We ran r²SCAN+rVV10 on ordered Cs0.5K0.5I in P4/mmm, no. 123 and found that its enthalpy of formation is -1.72 eV/atom. We ran DFT-r2SCAN on FeZnS2(111) surface in P-4m2, no. 115 and found that its surface energy is 0.84 J/m2. We ran DFT-HSE06 on BiBa4NSe in I4mm, no. 107 and found that its enthalpy of formation is -1.21 eV/atom. We ran DFT-r2SCAN on GaZnGeN3 in Cm, no. 8 and found that its shear modulus of elasticity is 104 GPa and its Young's modulus (Y) is 264 GPa. We ran an optimally tuned hybrid with spin-orbit coupling on CuLuO2 in Pnma, no. 62 and found that its calculated electronic band gap is 4.07 eV. When CoFeMnSi in P42/mmc, no. 131 is calculated with DFT-r2SCAN, the maximum magnetic moment on an individual atom is 2.85 μ_B, the net magnetization is 1.08 T, the magnitude of the spin polarisation of the Fermi-level density of states is 99 % and the E(lowest non-FM order) − E(FM) is 65 meV per magnetic atom. Measurements on CoFeMnSi (F-43m) find an ordered moment of 2.22 μB (polycrystal, for Mn, 295 K, XMCD sum rules). Measurements on CoFeMnSi (quaternary Heusler, Y-type (LiMgPdSn), F-43m) find a saturation moment per atom of 0.925 μB. When Mg3BN3 in P4/mmm, no. 123 is calculated with strained cells' levels (r²SCAN, without spin-orbit coupling), the electron deformation potential is 4.7 eV. When the (112) surface of CuAu-ordered InGaP2 in P-4m2 is calculated with DFT-r2SCAN, the ionization energy is 5.46 eV. We ran DFT-r2SCAN on ZnO in P63mc, no. 186 and found that its crystallographic density D_x is 5.73 g/cm3, its energy above the convex hull of competing phases is -966 meV per atom and its crystal binding energy relative to isolated atoms is 3.79 eV/atom. Experimentally, ZnO (hexagonal, P63mc) has a density of 5606 kg/m³ (293 K) and a cohesive energy of 724 kJ/mol (atomization energy at 0 K). We ran DFT-HSE06 on Ta2Pb2O7 in Cmc21, no. 36 and found that its calculated direct gap E_g^dir is 4.26 eV. When Nb4Ta2Ca3O12 in Pmc21, no. 26 is calculated with DFT-HSE06 (remark: without scattering by electrons; metallic, and in good metals electrons carry most of the heat; the lattice part leaves out scattering by electrons, so may be too high), the lattice contribution to the a-axis thermal conductivity at 300 K (HSE06 + BTE) is 1.16 W/m·K, the κ_ph,b (300 K, HSE06 BTE) is 2.39 W/m·K, the κ_L,c (300 K, BTE, HSE06) is 2.55 W/m·K, the mean lattice contribution to the thermal conductivity at 300 K with all elements monoisotopic (Boltzmann equation, HSE06) is 2.08 W/m·K and the phonon thermal conductivity in the direction of highest conductivity at 300 K from HSE06 Boltzmann transport calculations is 2.55 W/m·K. We ran r²SCAN+rVV10 on MgSb3Te2 in P-3m1, no. 164 and found that its bulk modulus K is 56 GPa.